DFT results

| Formula | Space group | Case | Theory | Calculated minimum vertical band gap [eV] | measured |
|---|---|---|---|---|---|
| ordered AlAs0.5Sb0.5 | P-4m2 | - | HSE06 hybrid DFT | 1.437 | - |
| ordered InP0.75As0.25 | Cm | - | HSE06@PBE | 1.020 | - |
| ordered Hf0.5Zr0.5O2 | Pc | under biaxial strain of -0.5% in the (001) plane | HSE06@PBE | 6.244 | - |
| zinc aluminate (ZnAl2O4) | Fd-3m | with the lattice vectors of ZnGa2O4 | HSE06 hybrid DFT | 5.148 | - |
| hafnium tetrachloride (HfCl4) | C2/c | - | optB88-vdW | 3.767 | - |
| arsenic triiodide (AsI3) | R-3 | uniaxially strained by -1.6% along [1-100] | rev-vdW-DF2 | 1.919 | - |
| hexagonal lanthanum bromide | P63/m | (0001) biaxial strain, ε∥ = +2.4%, ε⊥ = 0 | HSE06 hybrid DFT | 4.565 | unstrained LaBr3 (P63/m): band gap = 5.9 eV |
| InScSe2Te | - | two-dimensional structure | DFT (PBEsol) | 0.871 | - |
| zinc oxide (ZnO) | - | applied [0001]–[11-20] shear of +3.6% | GW (G₀W₀@PBE) | 1.598 | unstrained ZnO (P63mc): band gap = 3.2 eV (bulk) |
| ordered Sn0.2Si0.8C | R3m | under biaxial strain of -1% in the (0001) plane | PBE+D3 | 2.606 | - |
| Al3B4N7 | Cm | - | GLLB-SC | 5.792 | - |
| YInSc2N4 | P2/m | - | r2SCAN meta-GGA | 1.222 | - |
| Ga2Al2PAs3 | R3m | - | PBE+D3(BJ) | 0.979 | - |
| molybdenum(VI) oxide (MoO3) | - | two-dimensional structure, in-plane strain: -2%, biaxial | DFT-LDA | 2.372 | - |
| Se5S | C2 | - | HSE06 hybrid DFT | 1.448 | - |
| NbYN2S | P-6m2 | uniaxially strained by +1% along [0001] | PBE0@PBE | 2.069 | - |